With r2SCAN, we obtain for a Co₄Pt₅(411) slab (I4/mmm, tetragonal) a surface energy of 2.06 J/m2. Calculations on the (0001) surface of 4Hb-TaSe2 (P63/mmc) with r²SCAN+rVV10 yield a surface energy of 0.21 J/m2. With r²SCAN+rVV10, we obtain for GeSb₄Se₄ (P-3m1, trigonal) an energy of the cheapest swap of two unlike atoms of 0.05 eV. Calculations on phoenicochroite (Pb₂CrO₅) with DD-RSH-CAM with spin-orbit coupling yield a calculated band gap of 3.46 eV. Measurements on Pb2CrO5 (C2/m) find a band gap of 2.2 eV (film, spectral photoconductivity).